When GeSiO4 [F-43m] is calculated with LDA, the calculated electronic band gap is 4.30 eV.

We ran LDA on C7H8P4Te [P2_1] and found that its calculated electronic band gap is 0.39 eV.

When wurtzite InSb [P63mc] (+2.4% uniaxial strain along [0001], other dimensions held) is calculated with MS-PBEl, the calculated electronic band gap is 0.00 eV. Experiment gives unstrained InSb (ZnS type, F-43m) a band gap of 0.17 eV (298 K).

We ran TASK on Sn4HgS5 [R-3m] and found that its calculated electronic band gap is 0.00 eV.

We ran HSE06 on PdPt2Al [P4/mmm] and found that its calculated electronic band gap is 0.00 eV.

When La2CuSn6 [Amm2] is calculated with r2SCAN, the calculated electronic band gap is 0.00 eV.

We ran GW (G0W0 from HSE06) on SiSb4Se7 [P-3m1] (remark: doubtful) and found that its calculated electronic band gap is 0.33 eV.

We ran HSE06+D3(BJ) on hafnium pentatelluride (HfTe5) [Cmcm] (-1.5% uniaxial strain parallel to [100]) and found that its calculated electronic band gap is 0.00 eV. When unstrained HfTe5 (Cmcm) is measured, the band gap is 0.01 eV (single crystal, 4.2 K, magneto-infrared Landau level spectroscopy).

When MoCr2Ge [Ama2] is calculated with mBEEF, the calculated electronic band gap is 0.00 eV.

When NbAg3 [Pm-3m] is calculated with r2SCAN, the calculated electronic band gap is 0.00 eV.

When CaSi4O4 [I41/amd] is calculated with BEEF-vdW, the calculated electronic band gap is 1.07 eV.

We ran PBE0 on Mg2FeH6 [Fm-3m] (+4.5% shear strain between [110] and [001]) and found that its calculated electronic band gap is 4.64 eV.